First-principles data

* Hf3Ge2 in P4/mbm: revTPSS lattice constant a 7.080 Å, lattice constant c 3.653 Å [measured: a = 7.06, c = 3.72 Å (U3Si2 type)]
* beta-Nb₃Br₈: r2SCAN+rVV10 (remark: the highest polar mode's) TO phonon at Γ 302 cm⁻¹
* Ti5Si3 in P63/mcm: LAK bulk modulus 150 GPa [measured: bulk modulus 140 GPa (single crystal, Hill average of elastic constants measured by resonance)]
* cubic CoO in Fm3̄m: LDA (remark: the mean of the levels into which its lower symmetry splits it) TO phonon at Γ 373 cm⁻¹ [measured: zone-centre TO phonon 349 cm⁻¹ (infrared)]